Calculated properties

crystal & symmetry & system & theory & result & measured \\
\hline
Ba2PdSe & R-3m & - & PBEsol on HSE06 bands + spin-orbit coupling & directionally averaged electron mobility at 300 K 100.3 cm2/V·s; electron mobility in the ab plane at 300 K 105.8 cm2/V·s; c-axis electron mobility at 300 K 89.37 cm2/V·s & - \\
Sb3Se2 & R-3m & - & r²SCAN & density of states within about 0.2 eV of the Fermi energy 0.580 states/eV per atom & - \\
Li2CoSnO4 & P2/m & - & MACE-MPA-0 (machine-learned potential) & maximum phonon frequency at Γ (simulation cell) 539.4 cm-1 & - \\
TaIr2 & P2/m & - & LDA (VWN) & calculated band-gap energy 0.00 eV & - \\
TaAu4 & C2/m & - & HSE06 & density of states within about 0.4 eV of the Fermi energy 0.487 states/eV per atom; maximum phonon frequency at Γ (simulation cell) 153.9 cm-1 & - \\
hafnon (HfSiO4) & - & ε_biax = +1.5% in the (001) plane & PET-OMat-S+D3(BJ) (machine-learned potential) & cell volume per atom 11.0 A^3/atom & unstrained HfSiO4 (I41/amd): volume 10.73 Å³/atom (diffraction) \\
In3Ga2P2Sb3 & C2 & - & r²SCAN & frequency of the lowest Γ-point optical mode (negative values denote imaginary frequencies) 61.61 cm-1 & - \\
Al2SSe2 & Cm & - & HSEsol & calculated band-gap energy 2.19 eV & - \\
ZrTi2N & Cmmm & - & PBEsol & density of states within about 0.2 eV of the Fermi energy 0.446 states/eV per atom; mean Fermi velocity ⟨vF⟩ 3.619 10⁵ m/s; G_VRH 91.49 GPa; modulus of elasticity (Hill average) 227.8 GPa; ħω_p (directional average) 3.562 eV; ρ0λ averaged over transport directions 17.57 10⁻¹⁶ Ω m² & - \\
Ba3SrPd4Ag2 & C2 & - & AM05 & formation energy from the elements -0.47 eV atom⁻¹ & - \\
TaNbPt2Pd8 & C2/m & uniaxially strained by +4.5% along [100] & r²SCAN & maximum distance from Pt to its first-shell neighbors 2.840 Å; mean transverse strain ε_trans -1.552 % & - \\
Cd4HgSTe4 & R3m & - & LDA & cell volume per atom 31.7 A^3/atom & - \\
Sr4SbBiO & I4mm & - & MGGAC & calculated band-gap energy 1.71 eV & - \\
BaCu2HfS4 & I222 & in the BaCu2HfSe4 lattice & r²SCAN & calculated direct band gap 1.998 eV & - \\
Rb2InBiI6 & R3 & - & PET-OMAD-S (machine-learned potential) & bulk modulus 13 GPa & - \\
HfRuCoGa & F-43m & - & revTPSS & cell volume per atom 14.0 A^3/atom & - \\